DFT results

| Formula | Space group | System | Method | V/N [A^3/atom] | experiment |
|---|---|---|---|---|---|
| MoSb | P-6m2, hexagonal | - | r2SCAN | 20 | - |
| Al2InSb3 | Imm2, orthorhombic | - | MACE-MPA-0+D3(BJ) (machine-learned potential) | 31 | - |
| Ga2SiO5 | Pnma, orthorhombic | - | PBE | 12 | - |
| Pt3Cu5 | P-6m2, hexagonal | - | SevenNet-0 (machine-learned potential) | 14 | - |
| WSSe | Cm, monoclinic | biaxially strained by +1.6% in the (100) plane | PBE+D3(BJ) | 19 | - |
| WMoGeSi3 | Amm2 | -1.5% uniaxial strain along [001] | PET-OMAD-S (machine-learned potential) | 14 | - |
| Fe2SrAs2 | I4/mmm, tetragonal | - | MACE-MPA-0 (machine-learned potential) | 18 | volume 19.04 Å³/atom (diffraction) |
| AlFeBi2O6 | C2/m, monoclinic | - | PBEsol | 11 | - |